DFT results

Calculations on tetragonal intermetallic TaNbMo3 (space group I4mm) with SevenNet-0 (machine-learned potential) yield a bulk modulus of 230 GPa.
Calculations on orthorhombic intermetallic IrPt2Fe (space group Pmmm) with DFT (r2SCAN) (remark: not the ground state; doubtful) yield a bulk modulus of 257 GPa.
With SevenNet-l3i5 (machine-learned potential), we obtain for Fe2RuIn3 (space group P4/mmm) a bulk modulus of 112 GPa.
With HISS, we obtain for tetragonal manganese gallium silicide MnGaSi (space group I4/mmm) a bulk modulus of 165 GPa.
Calculations on trigonal intermetallic CoPdSn2 (space group P-3m1) with PET-OMat-S (machine-learned potential) yield a bulk modulus of 109 GPa.
With DFT (PBEsol), we obtain for Zr2Mo2C3 (space group R-3m) a bulk modulus of 258 GPa.
With SevenNet-0 (machine-learned potential), we obtain for orthorhombic intermetallic SrMgIn4Pd2 (space group Immm) a bulk modulus of 55 GPa.
With DFT (PBEsol), we obtain for rhombohedral Cd3Mg2SeTe4 (space group R3m) a bulk modulus of 41 GPa.
Calculations on In2GaAsBi2 (space group I-4m2) with DFT (PBEsol) yield a bulk modulus of 43 GPa.
With DFT-LDA, we obtain for cubic intermetallic HfPdZn2 (space group F-43m) a bulk modulus of 157 GPa.
Calculations on trigonal strontium tin telluride SrSn2Te3 (space group P-3m1) with DFT (PBEsol) yield a bulk modulus of 42 GPa.
Calculations on Sc4InAlN6 (space group C2/m) with PET-OMat-S (machine-learned potential) yield a bulk modulus of 193 GPa.
With MACE-MPA-0 (machine-learned potential), we obtain for tetragonal intermetallic Sc2Rh4ZnGa (space group P4/mmm) a bulk modulus of 164 GPa.
Calculations on rhombohedral calcium scandium sulfide CaScS2 (space group R-3m) with DFT (PBEsol) yield a bulk modulus of 83 GPa.
With SevenNet-0 (machine-learned potential), we obtain for BeCu2SnSeS3 (space group P1) a bulk modulus of 70 GPa.
Calculations on SrAuZn2Ga (space group I4mm) with DFT (PBEsol) yield a bulk modulus of 69 GPa.
With PET-OMat-S (machine-learned potential), we obtain for monoclinic Al3BN2P2 (space group Pm) a bulk modulus of 129 GPa.
Calculations on monoclinic hafnium tungsten selenide HfWSe4 (space group C2/m) with rVV10 yield a bulk modulus of 40 GPa.
Calculations on Rh4Ni (space group Immm) with MACE-MPA-0 (machine-learned potential) yield a bulk modulus of 267 GPa.
With HSE12+SOC, we obtain for orthorhombic MgCu2SiS2Te2 (space group Fmm2) a bulk modulus of 57 GPa.
With MACE-MPA-0 (machine-learned potential), we obtain for tetragonal intermetallic CaNb2Ir2 (space group I4/mmm) a bulk modulus of 129 GPa.
Calculations on Pb3Ge5 (space group Pmm2) with DFT-LDA yield a bulk modulus of 51 GPa.
With SevenNet-l3i5 (machine-learned potential), we obtain for trigonal Ta2CO (space group P-3m1) a bulk modulus of 356 GPa.
With DFT (PBEsol), we obtain for AuIn2Pd2Sb (space group R-3m) a bulk modulus of 108 GPa.
Calculations on cubic zinc nickel phosphide ZnNiP (space group F-43m) with PET-OMat-S (machine-learned potential) yield a bulk modulus of 115 GPa.
With MACE-MPA-0 (machine-learned potential), we obtain for tetragonal intermetallic HfNiCu (space group I4mm) a bulk modulus of 144 GPa.
Calculations on orthorhombic intermetallic V3Zn (space group Cmmm) with SevenNet-l3i5 (machine-learned potential) yield a bulk modulus of 121 GPa.
Calculations on Cs2Ag2HfS4 (space group C222) with MACE-MPA-0 (machine-learned potential) yield a bulk modulus of 24 GPa.
As measured, BiSbSe2Te (alloy, R-3m) has a bulk modulus of 46.5 GPa (high-pressure X-ray diffraction). With HSE06+D3(BJ), we obtain for monoclinic BiSbSe2Te (space group P21/m) a bulk modulus of 41 GPa.
With DFT (PBEsol), we obtain for hexagonal lanthanum gold aluminum silicide La3AuAl3Si2 (space group P-62m) a bulk modulus of 80 GPa.
Calculations on rhombohedral scandium zinc hafnium oxide Sc2ZnHfO6 (space group R3) with LDA+U yield a bulk modulus of 191 GPa.
Calculations on trigonal calcium copper arsenide CaCu2As2 (space group P-3m1) with PET-OMat-S (machine-learned potential) (remark: doubtful: the cell is unstable against strain in DFT) yield a bulk modulus of 62 GPa.